CaHN (Pnma) was studied in DFT (r2SCAN), where its hole mass (harmonic mean over directions) equals 0.669 m_e.
Experiment gives Co2C (Pnnm) a volume of 9.38 Å³/atom (diffraction). Within WC, orthorhombic Co2C (Pnnm) is found to have a volume of 8.9 Å³/atom.
CaAuSi3 (I4mm) was studied in DFT (r2SCAN), where its resistivity from phonons at 300 K (in the basal plane) equals 19.85 μΩ cm, its resistivity from phonons at 300 K (along c) equals 72.52 μΩ cm, its electron-phonon coupling constant λ equals 0.655 and its electrons' mean free path at 300 K equals 6.664 nm.
Within MACE-MPA-0+D3(BJ) (machine-learned potential), tetragonal ordered ZnSe0.5S0.25Te0.25 (I-42m) is found to have a bulk modulus of 63 GPa.
Sr4AsBiO (I4mm) was studied in DFT (r2SCAN), where its mean electron mass equals 0.26 m_e.
tetragonal ordered CdS0.2Te0.8 (I-4m2) was studied in DFT (r2SCAN), where its energy of formation equals -0.59 eV/atom.
Within BEEF-vdW, Sc2InAlN4 (P4mm) is found to have a volume of 11.3 Å³/atom.
Within HISS, Cu2ZnGeTeS3 (Cm) (remark: doubtful) is found to have a mean electron mass of 0.20 m_e.